DFT results

MoTe2, sheet / AM05 / average two-dimensional elastic modulus E2D: 86.17 N/m
Re2Si [P6_3/mmc] / MACE-MPA-0 (machine-learned potential) (remark: without LO-TO splitting) / top zone-centre optical mode: 298 cm^-1
TaPtSe4 [C2/m], pressurized to 2 GPa / PBE+D3(BJ) / lattice constant a: 12.80 angstrom / unit-cell edge length b: 3.588 angstrom / cell parameter along the c axis: 6.189 angstrom / theoretical density: 9.230 g/cm3 / mean NN distance: 2.549 angstrom / minimum first-shell distance around Ta: 2.566 angstrom
InGaAl2Sb4 [Cm] / GGA-PBEsol / heat of formation: -0.11 eV atom⁻¹
Li3Pb [Fm-3m], cell parameters taken from Li3Ga / PBE+D3 / elastic stiffness c44: 46.70 GPa / Poisson's ratio (Voigt–Reuss–Hill average): 0.272 / longitudinal wave velocity of the polycrystalline aggregate: 3.792 km s⁻¹ / transverse elastic wave velocity in the polycrystal: 2.123 km s⁻¹ / Debye temperature ΘD from the average sound velocity: 282.8 K
SrAlSn [P-6m2] / r2SCAN meta-GGA / mean atomic volume: 29.3 Å^3/atom
rutile NiF2 [P42/mnm], +3% biaxial strain in the (001) plane / CHGNet 0.3.0 (machine-learned potential) / mean atomic volume: 11.9 Å^3/atom [measured: unstrained NiF2 (P42/mnm): volume 11.11 Å³/atom (diffraction)]
SnGe2Te3 [P-3m1], biaxial ε∥ = -2%, (0001) plane / GGA-PBE / mean atomic volume: 28.4 Å^3/atom
LaPb3 [Pm-3m] / GGA-PBEsol / Poisson's ratio (Voigt–Reuss–Hill average): 0.310 / longitudinal wave velocity of the polycrystalline aggregate: 2.833 km s⁻¹ / transverse elastic wave velocity in the polycrystal: 1.486 km s⁻¹ / Debye temperature ΘD from the average sound velocity: 161.0 K
Li2NbBiS6 [R-3] / GGA-PBEsol / mean atomic volume: 20.5 Å^3/atom
ordered Cd0.75Hg0.25Te [Cm], biaxial ε∥ = -0.5%, (010) plane / GGA-PBEsol / mean atomic volume: 34.2 Å^3/atom
cesium hexafluorohafnate (Cs2HfF6) [P-3m1] / HSE06@PBE / calculated band gap: 10.04 eV
Ta2WMo2C5 [P3m1], under biaxial strain of +3% in the (0001) plane, other dimensions fixed / GGA-PBEsol / mean NN distance: 2.231 angstrom / minimum first-shell distance around C: 2.204 angstrom / longest C–X distance (X = first-shell neighbor): 2.314 angstrom
LuNbO2Se2 [P-4m2], at 2 GPa / DFT-LDA / relative volume variation: -3.025 %
KScZr2O6 [P4/mmm] / HSE06 hybrid DFT / calculated direct gap Eg,dir: 3.468 eV
Ge7Si3 [R3m], +1.5% uniaxial strain along [0001] / GFN1-xTB (tight binding) / strain energy per atom: 1.840 meV per atom / uniaxial stress (tension positive): 1.638 GPa
silicon (Si) [P6_3/mmc] / GGA-PBEsol / lowest optical phonon frequency at Γ (imaginary shown as negative): -89.03 cm^-1
Sc2TaBiN4 [P-6m2], ε_[1-100] = -3%, uniaxial / PET-OMAD-S (machine-learned potential) / strain energy per atom: 10.81 meV per atom / uniaxial stress (tension positive): -10.17 GPa
InAl2P3 [P3m1], +3.6% shear strain between [0001] and [1-100] / PBE+D3(BJ) / harmonic mean of the directional hole effective masses: 0.301 m0
Hg2Mg2S3Se [P3m1] / r2SCAN meta-GGA / mean atomic volume: 25.2 Å^3/atom
Au3CuSn4 [P2/m] / DFT-LDA (remark: doubtful: it includes the strain energy of another functional's geometry) / heat of formation: -0.17 eV atom⁻¹
YZnGaO4 [R3m], biaxial ε∥ = +0.8%, (10-10) plane / GGA-PBEsol / cell parameter along the c axis: 25.23 angstrom / theoretical density: 5.543 g/cm3 / mean NN distance: 1.988 angstrom / minimum first-shell distance around Zn: 1.969 angstrom / longest Zn–X distance (X = first-shell neighbor): 2.043 angstrom / lattice strain Δd/d0 of the (10-10) planes: -0.821 %
VNbO4 [Cmmm], at 4 GPa / PET-OMat-S (machine-learned potential) / mean atomic volume: 11.4 Å^3/atom
Ru2CoNiSi8 [Cm] / GGA-PBEsol / heat of formation: -0.50 eV atom⁻¹